Calculated properties

compound  symmetry  system  method  result  expt.
Ca5Mg4Si4  I4/m  -  DFT (r2SCAN)  G 33 GPa; modulus of elasticity 81 GPa  -
Al17Si2P17  R3m  -  DFT (r2SCAN)  ΔHf -0.66 eV per atom  -
NiAs-type TiSb  P6_3/mmc  -  the RPA on formation and cohesion (on r2SCAN's orbitals)  cohesive energy E_coh from ACFDT-RPA 4.22 eV per atom  -
CrV2MoN5  P6_3mc  -  DFT (r2SCAN)  cell volume per atom 8.8 Å³/atom  -
Hf11N12  R-3m  (0001) surface plane  DFT (r2SCAN)  surface energy 0.15 J/m2  -
K2ZrO3  Pnma  -  DFT (r2SCAN)  mass per unit volume 3.38 g/cm³; E_hull (compound itself excluded from the hull) -27 meV atom⁻¹; crystal binding energy relative to isolated atoms 5.34 eV per atom  density 3.3 g/cm³ (single crystal, X-ray density, X-ray diffraction)
RbZrTi4NbSi10As2  Pmm2  He in an interstitial position  DFT (r2SCAN)  interstitial helium binding energy -0.77 eV; effective volume of one added helium atom 6.7 Å^3; change in total magnetization of the cell upon insertion of one He atom 0.00 μ_B  -
Li4HgCdSn2S8  P1  -  r2SCAN+rVV10  ΔHf -0.90 eV per atom  -
Co21Al2B6  Fm-3m  (100) surface  RPBE  surface energy 2.31 J/m2  -
Hf2Zr2TiC3N2  Cm  -  DFT (r2SCAN)  G 193 GPa; modulus of elasticity 460 GPa  -
cubic CaGeO3 perovskite  Pm-3m  (210) surface plane  r2SCAN+rVV10  surface energy 1.72 J/m2  -
CsYTe2  R-3m  -  DFT (r2SCAN)  G 17 GPa; modulus of elasticity 43 GPa  -
BaSi2O5  Pnma  carriers: electrons  hybrid DFT (HSE06)  smallest HSE06 direct gap between the first and second conduction bands near the band edge (up to 5 eV) 0.79 eV  -
CdZnO2  Pmc2_1  (110) surface plane  DFT (r2SCAN)  surface energy 0.92 J/m2  -
Sb7Te  R-3m  (01-15) surface plane  r2SCAN+rVV10  work function φ 4.43 eV  -
Cs2CaP2S6  P2_1/c  substitutional Cl impurity at the S site  the study of a defect in HSE06 (with r2SCAN+rVV10's lattice and size correction)  dopant donor level below the CBM (HSE06) 2.36 eV; defect acceptor ionization energy EA − EV calculated with HSE06 1.79 eV; HSE06 ionization energy of the deepest defect level, measured from the nearer band edge 1.79 eV  -
LaNbO4  I41/a  -  hybrid DFT (HSE06)  calculated band gap 5.78 eV  LaNbO4 (monoclinic fergusonite, C2/c): band gap 4.35 eV (powder, UV-vis diffuse reflectance)
ZnBeTe2  P-4m2  -  r2SCAN+rVV10  ΔHf -0.48 eV per atom  -
RhPdAuIn2  Pmc2_1  (115) surface plane  r2SCAN+rVV10  surface energy 1.30 J/m2  -
LuPO4  I4_1/a  -  DFT (r2SCAN)  ΔHf -3.18 eV per atom  LuPO4 (I41/amd): formation enthalpy -1956 kJ/mol (powder, 298.15 K, oxide-melt solution calorimetry)
Pa3SbN4  R-3m  -  DFT (r2SCAN)  B0 162 GPa  -
Cs8(NO2)(N3)7  P42cm  -  derived from HSE06, and from the study of self-trapping (r2SCAN, with the carrier's self-interaction removed), with any spin-orbit correction  calculated bandgap with any SOC correction, minus the depth of the hole polaron level 1.36 eV  -
Hf3NbC4  Cmmm  single copper impurity atom  DFT (r2SCAN)  enthalpy of solution of Cu 2.81 eV; enthalpy of solution of Cu at saturation 2.81 eV; change in crystal volume on incorporating a single copper impurity 9.2 Å^3; solution enthalpy difference (at saturation minus from the element) 0.00 eV  -
Rb2Lu2Ti3O10  Pbca  -  DFT (r2SCAN)  cell volume per atom 13.0 Å³/atom  -